DFT results

With ωB97X, we obtain for SO2Cl2 in Fdd2 (at 2 GPa) a computed band gap of 11.2 eV.
With HSE06 hybrid DFT, we obtain for orthorhombic B3 N4 Sc1 in No. 38 (remark: doubtful: it includes the strain energy of another functional's geometry) an enthalpy of formation of -0.8 eV/atom.
Calculations on Cs3RbOI2 in Immm (+2% biaxial strain in the (001) plane) with r2SCAN meta-GGA yield a strain energy per atom of 2.615 meV/atom and an avg. in-plane stress (+ = tension) of 0.472 GPa.
With DFT-LDA, we obtain for orthorhombic Br1 Ni1 O1 in No. 59 (remark: doubtful) a cell volume per atom of 15 Å³/atom.
Calculations on rhombohedral F6 Rb1 Re1 in No. 148 (lattice parameters set to CsReF6 values) with DFT (PBEsol) yield a spin polarization near the Fermi level of 100 % and a highest spin magnetic moment among all atomic sites of 1.526 μB.
Calculations on monoclinic Ag1 Ni4 Pd1 Sn8 in No. 12 (biaxially strained by -2% in the (001) plane) with r2SCAN meta-GGA yield a distance from silver to the furthest atom in its first coordination sphere of 2.870 angstrom and a (001) out-of-plane strain of 1.864 %.
Calculations on orthorhombic Ga5 N1 Sb4 in No. 44 with DFT-LDA yield a D(E) averaged from about 0.2 eV below to about 0.2 eV above EF of 0.088 states/eV per atom.
Calculations on tetragonal Au2 In1 Sb1 in No. 123 (+1% axial strain along [100] at fixed cross-section) with r2SCAN meta-GGA yield a D(E) averaged from about 0.2 eV below to about 0.2 eV above EF of 0.377 states/eV per atom, an average Fermi velocity of 11.02 10⁵ m/s, a strain energy per atom of 0.879 meV/atom and a uniaxial normal stress (compression negative) of 1.138 GPa.
Calculations on Bi2Si3O9 in P63/m (at 6 GPa) with GW (G₀W₀@HSE06) yield a computed band gap of 6.0 eV.
Calculations on tetragonal Au1 Bi2 Cu1 Sr4 in No. 123 with optB88-vdW yield a cell volume per atom of 31 Å³/atom.
Calculations on cubic Co3 Si1 in No. 225 with PBEsol+SOC yield a net magnetization of 0.9 Bohr magnetons per atom.
Calculations on orthorhombic AgCNS in No. 58 (uniaxial strain ε = +1% along [001]) with r2SCAN meta-GGA yield a distance from carbon to the furthest atom in its first coordination sphere of 1.172 angstrom and a mean transverse strain ε_trans of -0.267 %.
With HSE06 hybrid DFT, we obtain for trigonal Br6 Mg1 Sb1 Tl1 in No. 149 (under 0.5 GPa pressure) a change in cell volume of -3.421 %.
Calculations on BaAl2ZrO6 in R32 with PBE0-1/3 yield a computed band gap of 6.1 eV.
Calculations on hexagonal C3 Ga1 Nb4 in No. 194 with DFT (PBEsol) yield an enthalpy of formation of -0.7 eV/atom.
With r2SCAN meta-GGA, we obtain for PbCu3InS4 in Ama2 a computed band gap of 1.0 eV.
Calculations on orthorhombic Al7 Co1 Ta2 Ti2 in No. 44 (biaxially strained by -1% in the (001) plane) with DFT (PBEsol) yield a distance from cobalt to the furthest atom in its first coordination sphere of 2.765 angstrom and a (001) out-of-plane strain of 0.839 %.
With MACE-MPA-0+D3(BJ) (machine-learned potential), we obtain for rhombohedral Cd2 Mg2 S3 Te1 in No. 160 a softest optical mode frequency at q = 0 (negative if unstable) of 26.55 1/cm.
Calculations on PuCo2 in Fd-3m with r2SCAN meta-GGA yield a highest spin magnetic moment among all atomic sites of 4.458 μB.
With DFT (PBEsol), we obtain for hexagonal Co1 Mn1 P1 in No. 189 a cell volume per atom of 11 Å³/atom. Measurements on Co1 Mn1 P1 (Pnma) find a volume of 11.64 Å³/atom (diffraction).
Calculations on trigonal C1 Ta6 in No. 162 with DFT-LDA (remark: without LO-TO splitting) yield a highest Γ-point phonon frequency of 736 1/cm.
Calculations on rhombohedral I3 In1 K1 in No. 148 with N12 yield a softest optical mode frequency at q = 0 (negative if unstable) of 28.61 1/cm.
With r2SCAN meta-GGA, we obtain for TlIrCrO6 in P312 (remark: doubtful) an a-axis lattice constant of 5.108 angstrom, a c-axis lattice parameter of 4.736 angstrom, a density of 8.449 g/cc and a mean distance to the closest neighbouring atom of 1.968 angstrom.
Calculations on tetragonal Ir5 Rh3 in No. 119 with WC yield a computed band gap of 0.0 eV.